Computed values

| Formula | Space group | Case | measured | Theory | Remark | Result |
|---|---|---|---|---|---|---|
| Ru2NiRhAl2 | P4mm | at 5 GPa | - | r2SCAN | - | a 2.870 angstrom; unit-cell edge length c 18.45 angstrom; density ρ 9.129 g cm⁻³; mean distance to the closest neighbouring atom 2.512 angstrom |
| MoZn4Cd2 | No. 139 | - | - | PBEsol | without LO-TO splitting | highest optical phonon frequency at Γ 236 cm-1 |
| YLiO2 | No. 194 | - | - | MACE-MPA-0 (machine-learned potential) | - | formation energy from the elements -3.0 eV per atom |
| InAlS3 | No. 161 | - | - | MACE-MPA-0 (machine-learned potential) | - | lowest zone-centre optic mode frequency (negative when imaginary) 79.68 cm-1 |
| molybdenum disulphide (MoS2) | No. 186 | - | MoS2 (R3m): volume 17.68 Å³/atom (diffraction) | r²SCAN+rVV10 | - | cell volume per atom 18 Å³ per atom |
| C24H12B2N4S4 | P-1 | - | volume 12.65 Å³/atom (173 K, diffraction) | r²SCAN+D4 | - | cell volume per atom 12 Å³ per atom |
| MgHfPtZn | No. 216 | - | - | r²SCAN+SOC | - | density of states within about 0.4 eV of the Fermi energy 0.366 states/eV per atom |
| TiZnCd2In3 | No. 12 | - | - | HSE06 | - | formation energy from the elements 0.0 eV per atom |
| Sc4AsS4 | C2/m | +4.5% uniaxial strain along [100] | - | LDA | - | density of states within about 0.2 eV of the Fermi energy 0.286 states/eV per atom |
| C18H12N4 | No. 2 | at 2 gigapascals | - | r²SCAN+rVV10 | - | m_e* 0.72 m₀ |
| ordered Hg0.4Cd0.6S0.6Te0.4 | No. 160 | - | - | PBEsol | - | lowest zone-centre optic mode frequency (negative when imaginary) 16.38 cm-1 |
| C14H4S12 | P-1 | - | volume 15.67 Å³/atom (292 K, diffraction) | HSE06+D3 | - | cell volume per atom 16 Å³ per atom |
| LaVMnP2 | No. 119 | - | - | SCAN+rVV10 | doubtful | density of states within about 0.2 eV of the Fermi energy 0.525 states/eV per atom; spin polarization ratio near the Fermi energy 1.00 %; highest spin moment of any atom 3.022 μB |
| La3AlO6 | No. 148 | at 9 gigapascals | - | CHGNet 0.3.0 (machine-learned potential) | - | cell volume per atom 13 Å³ per atom |
| Rb2Te5 | C2/m | - | - | MS1 | - | cell volume per atom 41 Å³ per atom |
| H4CrO2Cl2 | No. 12 | ferromagnetic alignment | - | OFR2 | doubtful: the cell isn't fully relaxed | net magnetization 0.4 Bohr magnetons per atom |